Computed values

1. zinc-blende AlN, +1.5% shear strain between [110] and [001]: r²SCAN computed minimum direct band gap 4.827 eV; vs lab value: AlN (F-43m): smallest direct gap 5.93 eV (film, spectroscopic ellipsometry)
2. rock-salt GaAs: OFR2 V/N 18.6 Å^3/atom; vs lab value: GaAs (F-43m): volume 22.59 Å³/atom (diffraction)
3. cubic perovskite KNiF$_3$, -0.75% biaxial strain in the (001) plane: r²SCAN maximum spin magnetic moment on a single atom 1.699 μB, E$_{strained}$ − E$_{unstrained}$ 1.174 meV/atom, half-trace of the in-plane stress tensor (compression negative) -1.551 GPa; vs lab value: unstrained KNiF3 (perovskite, Pm-3m): ordered moment 1.9 μB (for Ni, neutron diffraction)
4. CrPt (Pmma): r²SCAN (remark: not the ground state; doubtful) bulk modulus 289 GPa
5. Ag$_3$Pd$_2$Sn (C2), at 2.5 GPa: TM computed bandgap 0.00 eV
6. WMoO$_6$ (P3m1), P3m1 order with 67% unlike pairs: GGA-PBEsol formation energy per atom -2.08 eV/atom
7. Hf$_4$MoWPb$_2$ (P4/mmm), +3% biaxial strain in the (100) plane: LAK average DOS within approximately ±0.2 eV of the Fermi level 0.433 states/eV per atom
8. AgSb$_2$BiSe$_6$, 2D form: AM05 (remark: doubtful) ionization potential (IP) 5.24 eV
9. Zr$_2$Ta$_3$NbN$_2$ (P4mm), -0.8% biaxial strain in the (001) plane: PET-OMat-S (machine-learned potential) V/N 15.4 Å^3/atom
10. MgLa$_2$CoC (P4/mmm), at 8 GPa: r²SCAN average DOS within approximately ±0.2 eV of the Fermi level 0.653 states/eV per atom
11. Nb$_3$Co$_4$Ge$_4$ (Immm), on the lattice of Hf3Co4Ge4: r²SCAN bulk modulus 163 GPa
12. Mg$_2$Au$_{10}$AlGa (P$\bar{4}$m2): SevenNet-0 (machine-learned potential) (remark: without LO-TO splitting) highest phonon wavenumber at q = 0 (without LO–TO splitting) 217 cm-1